First-principles data

Task: estimate the HSE06 result for TiAsCl (P3m1, trigonal) (+3% biaxial strain in the (0001) plane).
Answer: calculated band gap 1.58 eV

Q: What does PBEsol give for gamma-TiAl (P4/mmm) (+2.4% biaxial strain in the (100) plane)?
A: The calculated band gap is 0.00 eV.
When unstrained TiAl (phase not stated) is measured, the band gap is 0 eV (metallic, no gap).

Q: What does PBE give for a sheet of FeGa2S4 (iron thiogallate) (+1.5% biaxial strain in its plane)?
A: The calculated band gap is 0.00 eV.

Task: estimate the revPBE result for wurtzite zinc sulfide (-1.2% biaxial strain in the (11-20) plane).
Answer: calculated band gap 2.15 eV
Experiment gives unstrained ZnS (2H, P63mc) a band gap of 3.91 eV (2 K, gap at Gamma).

Task: estimate the r2SCAN result for SnGaAg (I4mm, tetragonal).
Answer: calculated band gap 0.00 eV

Task: estimate the GW (G₀W₀@PBE) result for InGa3O6 (R3) (+1.5% uniaxial strain along [0001]).
Answer: calculated band gap 3.69 eV
When In0.5Ga1.5O3 (alloy, monoclinic beta-Ga2O3 type (dominant), C2/m) is measured, the band gap is 4.55 eV (film).

Task: estimate the PBE+D3(BJ) result for Zr4S5Te3 (Pm, monoclinic).
Answer: calculated band gap 0.00 eV

Q: What does WC give for cubic boron arsenide (F-43m, cubic)?
A: The calculated band gap is 1.31 eV.
As measured, it has a band gap of 1.82 eV (cubic (zinc blende), single crystal, 300 K, UV-visible absorption).

Task: estimate the PBE result for Cs2PtAuO6 (Fm-3m) (at 10 GPa).
Answer: calculated band gap 0.00 eV

Task: estimate the GW (G₀W₀@PBE) result for GaAlAs2 (P3m1).
Answer: calculated band gap 1.52 eV

Q: What does LAK give for TaWS4 (P-6m2) (on the lattice of TaWSe4)?
A: The calculated band gap is 0.00 eV.

Task: estimate the PBE+D3(BJ) result for rutile tin dioxide (P42/mnm, tetragonal) (+2% biaxial strain in the (001) plane, other dimensions held).
Answer: calculated band gap 0.61 eV
When unstrained SnO2 (P42/mnm) is measured, the band gap is 3.6 eV (bulk).

Q: What does LDA give for rutile titanium dioxide?
A: The calculated band gap is 1.85 eV.
When it is measured, the band gap is 3.03 eV (rutile, direct forbidden).

Task: estimate the optB88-vdW result for Bi2W3Sc3 (Amm2, orthorhombic) (at 2 GPa).
Answer: calculated band gap 0.00 eV

Q: What does rev-vdW-DF2 give for MoPbSe4 (P3m1, trigonal) (on the lattice of SnMoSe4)?
A: The calculated band gap is 0.00 eV.

Task: estimate the r2SCAN result for GeBiSbTe4 (R3m, rhombohedral).
Answer: calculated band gap 0.41 eV
Experiment gives GeBiSbTe4 (trigonal, R-3m) a band gap of 0.2 eV.

Task: estimate the PBEsol result for ZnCdSe2 (P3m1, trigonal).
Answer: calculated band gap 0.64 eV
Measurements on ZnCdSe2 (alloy, F-43m) find a band gap of 2.1 eV (experimental value quoted from Adachi's 2009 compilation).

Q: What does HSE06@PBE give for wurtzite indium phosphide (P63mc, hexagonal) (at 0.5 GPa)?
A: The calculated band gap is 1.19 eV.
As measured, InP (P63mc) has a band gap of 1.42 eV (nanostructure, 300 K, photoluminescence).

Task: estimate the PBE+D2 result for TiMnO2Br2 (Pmm2, orthorhombic) (remark: doubtful: the gap is so narrow that the bands may be crossed or inverted).
Answer: calculated band gap 0.06 eV

Q: What does PBE give for tetragonal VIr?
A: The calculated band gap is 0.00 eV.

Task: estimate the HSE06@PBE result for SbAlN2 (Pmc21, orthorhombic).
Answer: calculated band gap 1.85 eV

Q: What does WC give for a sheet of W3Se5S (+0.5% biaxial strain in its plane)?
A: The calculated band gap is 1.67 eV.

Task: estimate the PBEsol result for a sheet of WVS2Se2 (on the lattice of NbWS2Se2).
Answer: calculated band gap 0.00 eV

Q: What does r2SCAN give for NbZrN2 (Imma, orthorhombic) (+1% uniaxial strain along [100], other dimensions held)?
A: The calculated band gap is 0.00 eV.